Formula  Symmetry  Case  Method  Estimated energy of Ce³⁺'s lowest 4f-5d absorption [eV]
YAlB2O6  C2/c  -  r2SCAN+U ΔSCF, scaled to measurement  3.83
monoclinic Y2Cs3I9  #15  -  PBEsol ΔSCF, scaled to measurement  3.18
cubic YRbCs2H6  #225  -  r2SCAN+U ΔSCF, scaled to measurement  2.10
orthorhombic InBaI3  #62  -  PBEsol ΔSCF, scaled to measurement  3.42
tetragonal CaCs2H4  #139  -  PBEsol ΔSCF, scaled to measurement  2.41
hexagonal lanthanum sulfofluoride  #194  -  PBEsol ΔSCF, scaled to measurement  2.90
monoclinic Mg2CaLi4Si2N6  #12  -  PBEsol ΔSCF, scaled to measurement  1.91
Ca3Si2O7  Ima2  site: Ca1  PBEsol ΔSCF, scaled to measurement  3.58